compound; symmetry; system; functional; remark; result; expt.
Al2As3Ga2P(11-20) surface; R3m; film thickness 9.8 Å; r²SCAN+rVV10; doubtful: it includes the strain energy of another functional's geometry; surface energy 1.0 J/m²; -
InO3Sc(11-20) surface; R3c; film thickness 5.4 Å; PBEsol; -; surface energy 1.4 J/m²; -
GeN2OSi(010) surface; Cc; film thickness 8.4 Å; HSE06@PBE; -; E_vac − E_CBM 3.7 eV; -
Bi2LaSe4Y; P4/mmm; -; PET-OMat-S (machine-learned potential); -; highest zone-center phonon frequency of the computed cell 160.4 cm⁻¹; -
Al3AsGaSb3; Pm; -; PET-MAD-S 1.6 (machine-learned potential); -; "polycrystalline shear modulus in the Voigt-Reuss-Hill approximation 30.51 GPa; modulus of elasticity (Hill average) 77.23 GPa; highest zone-center phonon frequency of the computed cell 330.9 cm⁻¹; energy relative to the composition-weighted average of GaAl3Sb4 and GaAl3As4 in their Pm forms 21.69 meV per atom; Poisson's ratio (Voigt–Reuss–Hill average) 0.266; empirically estimated Vickers hardness 4.607 GPa"; -
skippenite (Bi2Se2Te); -; 2D slab, 1L; PET-MAD-S 1.6+D3(BJ) (machine-learned potential); -; formation energy -0.3 eV per atom; -
Mg2Sr Laves phase(10-10) surface; -; film thickness 5.6 Å; WC; -; theoretical band gap E_g 0.0 eV; -
AsIn6P3Sb2; P31m; -; PET-OMAD-S+D3(BJ) (machine-learned potential); -; bulk modulus B 58 GPa; -
CoCu(11-20) surface; P-6m2; film thickness 6.1 Å; PBE; -; "density of states within about 0.2 eV of the Fermi energy 1.087 states/eV per atom; spin polarization around the Fermi energy -72.12 %; highest spin magnetic moment among all atomic sites 1.905 Bohr magnetons"; -
1T-HfSe2; P-3m1; sheet, 4 layers; LDA; doubtful: the gap is so narrow that the bands may be inverted; harmonic mean of the directional hole effective masses 0.169 m₀; -
CdCoGeNi(110) surface; P4mm; film thickness 4.0 Å; PBEsol; -; work function Φ 4.5 eV; -
AlMn8Nb2Zr; P3m1; -; PBE; -; formation energy -0.2 eV per atom; -
Pb4STe3; Pm-3m; -; PBE; -; "calculated density 7.676 g/cm^3; avg. NN distance r_NN 3.228 Å; lattice constant a 6.456 Å; average nearest-neighbor distance around S (CN = 6) 3.228 Å; average nearest-neighbor distance around Te (CN = 6) 3.228 Å"; -
Al4CuRu; I422; -; PBE; -; "lattice constant a 5.999 Å; unit-cell edge length c 5.171 Å; calculated density 4.863 g/cm^3; avg. NN distance r_NN 2.569 Å; minimum nearest-neighbour distance 2.569 Å"; -
C2SiZr; R3m; neutral vacant silicon site, cell size N_atoms = 28; r2SCAN; -; "average outward movement of the atoms coordinating the defect site 0.447 Å; max. displacement of host atoms 0.534 Å"; -
WMo; Imma; (010) surface, 8.9 Å film; r2SCAN; -; density of states within about 0.2 eV of the Fermi energy 0.710 states/eV per atom; -
BiSSbTe2; R3m; 2D slab, 1L; PBE+D3(BJ)+SOC; doubtful: it includes the strain energy of another functional's geometry; formation energy -0.1 eV per atom; -
AlInNSb(11-20) surface; P3m1; film thickness 7.8 Å; PBE; doubtful: it includes the strain energy of another functional's geometry; surface energy 0.1 J/m²; -
tantalum hemicarbide(001) surface; Fd-3m; film thickness 6.6 Å; PBE; -; surface energy 2.3 J/m²; -
SSe3Zr2; Cm; 2D slab, 2L; LDA; -; electron effective mass 0.39 m₀; -
hexagonal nickel(II) selenide(10-10) surface; P63/mmc; film thickness 12.6 Å; BLYP; -; work function Φ 4.9 eV; -
NbPS4(100) surface; I-4; film thickness 5.6 Å; PBEsol; doubtful: the cells may differ in a second way, such as a distortion that only some of them made, so their differences needn't come from the stated change; theoretical E_g (direct) 1.357 eV; -
MgZnO2; P3m1; (11-20) surface, 8.2 Å film; r²SCAN+rVV10; -; ionisation energy 5.8 eV; -
Ga3Zr; C2/m; neutral interstitial boron, 32-atom host supercell, Zr-rich regime; PBE; -; formation enthalpy 2.2 eV; -
CoFe2Ni; I-4m2; -; MEAM (force field); without LO-TO splitting; highest Γ-point phonon frequency 289 cm⁻¹; -
AgCuAl2; P-6m2; (11-20) surface, 7.1 Å film; PBE; -; theoretical band gap E_g 0.0 eV; -
LaNiSi(100) surface; I41md; film thickness 10.5 Å; r2SCAN; -; theoretical band gap E_g 0.0 eV; bulk LaNiSi (I41md): band gap 0 eV (a metal, no gap)
Au3CuIn2; P4mm; -; PBEsol; -; bulk modulus B 114 GPa; -
InGaAl2O6; R3; neutral In-on-Ga antisite, 40-atom cell; PBEsol; -; "theoretical widest gap in the density of states around E_F 2.961 eV; theoretical highest occupied to lowest unoccupied eigenvalue gap 2.961 eV"; -
CsCl-type CdGd(110) surface; -; film thickness 5.3 Å; PBEsol; -; net magnetization 3.8 μB/atom; -
melonite (nickel ditelluride); -; manganese substitutional on nickel, 1/9 substitution; BLYP; -; "density of states within about 0.4 eV of the Fermi energy 0.541 states/eV per atom; spin polarization around the Fermi energy -6.01 %; total spin moment per cell 2.591 Bohr magnetons; highest spin magnetic moment among all atomic sites 2.833 Bohr magnetons"; -
GeSi5; I-4m2; neutral silicon-on-germanium antisite defect, cell size N_atoms = 30; HSE06@PBE; -; "theoretical widest gap in the density of states around E_F 1.131 eV; theoretical highest occupied to lowest unoccupied eigenvalue gap 1.131 eV"; -